DFT results

cubic CuAl (space group Pm-3m) | MACE-MPA-0 (machine-learned potential) (remark: doubtful: the cell is unstable against strain in DFT) | elastic constant C11: 105.9 GPa | elastic constant C12: 118.8 GPa | elastic constant C44: 59.89 GPa
monoclinic GeSi2N4 (space group Pm), uniaxial strain ε = +0.8% along [001] | GFN1-xTB (tight binding) | mean electron mass: 0.91 m_e
Hg2SSe (space group R-3m) | DFT (PBEsol) | density of states within about 0.2 eV of the Fermi level: 0.512 states/eV per atom | mean Fermi velocity: 5.138 10⁵ m/s
trigonal ZrNbCN (space group P3m1) | PET-OMat-S (machine-learned potential) | energy of formation: -1.05 eV/atom
MnP-type PdSn, +2% isotropic strain within the (100) plane | r2SCAN meta-GGA | longest distance from Pd to its first shell of neighbours: 3.274 Å | strain normal to the (100) plane: -2.510 %
wurtzite InN (space group P63mc) | r2SCAN+rVV10 | volume: 15.5 Å³/atom; vs measured: volume 15.39 Å³/atom (diffraction)
cubic YCu (space group Pm-3m), 2 GPa | DFT (PBEsol) | volume: 19.6 Å³/atom
tetragonal K2NiO2 (space group I4/mmm), -2.4% isotropic strain within the (001) plane | PW91 | lowest optical phonon at the zone centre (negative if imaginary): 96.74 cm⁻¹
TiV2Ni3 (space group P-3) | DFT (PBE) | energy of formation: -0.20 eV/atom
rhombohedral BeHgS2 (space group R3m) | DFT (PBE) | bulk modulus: 63 GPa
cubic GaCoO3 (space group Pm-3m) | SevenNet-l3i5 (machine-learned potential) | lowest optical phonon at the zone centre (negative if imaginary): -321.0 cm⁻¹
hexagonal VS (space group P-6m2) | DFT-LDA | calculated band gap: 0.00 eV
MgGeN2 (space group P3m1), +2% biaxial strain in the (0001) plane | PET-OMAD-S (machine-learned potential) | volume: 12.3 Å³/atom
monoclinic ordered Ga0.25Al0.75P (space group Cc) | DFT-LDA | hole mass (harmonic mean over directions): 0.293 m_e
tetragonal ordered Sc0.5In0.5N (space group P4/mmm) | DFT (PBEsol) (remark: doubtful) | mean electronic relative permittivity: 10.79
Sc3Y3AlN7 (space group Cm) | PW91 (remark: doubtful: it includes the strain energy of another functional's geometry) | energy of formation: -1.67 eV/atom
Gd2Zn2SiO7 (space group P-421m) | PBE+U | volume: 13.3 Å³/atom
monoclinic Li2CO3 | DFT (PBE) | calculated band gap: 5.10 eV; vs measured: optical gap 7.5 eV (roughly, between 7.1 and 7.6 eV by the onset's assumed shape, at 295 K, by reflection electron energy loss spectroscopy)
orthorhombic ordered PbS0.5Se0.5 (space group Pmn21) | r2SCAN0 | calculated smallest direct gap: 1.673 eV; vs measured: PbS0.5Se0.5 (alloy, Fm-3m): band gap 0.33 eV (300 K)
2H-NbS2 (space group P63/mmc), 6 GPa | PBE+D3(BJ) | lattice constant a: 3.245 Å | lattice constant c: 11.30 Å | density: 5.063 g/cm³ | mean distance to the nearest neighbour: 2.441 Å | shortest distance from S to its first shell of neighbours: 2.441 Å | longest distance from S to its first shell of neighbours: 2.441 Å; vs measured: NbS2 (P63/mmc) at ambient pressure: a = 3.33, c = 11.95 Å (X-ray diffraction); NbS2 (hexagonal, P63/mmc) at ambient pressure: density 4.41 g/cm³
Fe2CoNi (space group P4/mmm), +0.5% biaxial strain in the (100) plane | DFT (PBEsol) | volume: 11.0 Å³/atom
rutile IrO2 | DFT (PBE) | density of states within about 0.2 eV of the Fermi level: 0.505 states/eV per atom
hexagonal HfMoN2 (space group P-6m2) | optB88-vdW | volume: 10.9 Å³/atom
CrNbCSi (space group R3m) | vdW-DF2 | density of states within about 0.2 eV of the Fermi level: 0.788 states/eV per atom | mean Fermi velocity: 2.639 10⁵ m/s | spin polarisation near the Fermi level: 0.12 % | largest spin moment on one atom: 1.193 μB
InSn3 (space group Fm-3m) | DFT-LDA (remark: doubtful: it includes the strain energy of another functional's geometry) | energy of formation: 0.03 eV/atom
orthorhombic VMgAs (space group Fmm2) | DFT (PBE) | net moment: 0.29 μB/atom
SrBiO2I (space group Cmcm), -1% uniaxial strain along [100] | PET-OMAD-S (machine-learned potential) (remark: without LO-TO splitting) | top optical phonon: 509 cm-1
LuNi2B2C (space group I4/mmm) | RPBE (remark: doubtful: it includes the strain energy of another functional's geometry) | energy of formation: -0.48 eV/atom
HfTiCN (space group P3m1) | DFT (PBE) | density of states within about 0.2 eV of the Fermi level: 0.393 states/eV per atom | mean Fermi velocity: 4.060 10⁵ m/s
CuBr, 2D sheet, using the CuI cell parameters | PET-OMat-S (machine-learned potential) (remark: without LO-TO splitting) | top optical phonon: 168 cm-1
orthorhombic SbVCl4I4 (space group Pmmm) | PBE+D3(BJ) | energy of formation: -0.79 eV/atom
monoclinic ordered WSe1.25Te0.75 (space group Cm), applied [100]–[010] shear of +3.6% | DFT (PBE) (remark: doubtful) | mean electron mass: 0.43 m_e